Calculated properties

Task: estimate the rVV10 result for AsGaO2S (P4mm).
Answer: average volume per atom 15 A^3/atom

Q: What does HISS give for trigonal TiMoGeC<sub>3</sub> (P3m1, No. 156) ((0001) biaxial strain, ε = +0.8%)?
A: The average volume per atom is 12 A^3/atom.

Q: What does TM give for InTe-II ((111) biaxial strain, ε = +2.4%)?
A: The average volume per atom is 29 A^3/atom.
When unstrained InTe (Fm-3m) is measured, the volume is 29.22 Å³/atom (diffraction).

Task: estimate the LDA result for hexagonal RbBC (P6<sub>3</sub>/mmc, No. 194).
Answer: average volume per atom 12 A^3/atom

Q: What does PBEsol give for cubic ZrCu<sub>2</sub>Ge (Fm-3m, No. 225)?
A: The average volume per atom is 15 A^3/atom.

Q: What does r²SCAN give for orthorhombic Zr<sub>6</sub>Cr<sub>3</sub>IrPt<sub>2</sub> (Cmmm, No. 65)?
A: The average volume per atom is 18 A^3/atom.

Task: estimate the SevenNet-l3i5 (machine-learned potential) result for Y6C3Se2S (C2/m).
Answer: average volume per atom 20 A^3/atom

Q: What does AM05 give for tetragonal BaAgSi<sub>3</sub> (I4mm, No. 107)?
A: The average volume per atom is 20 A^3/atom.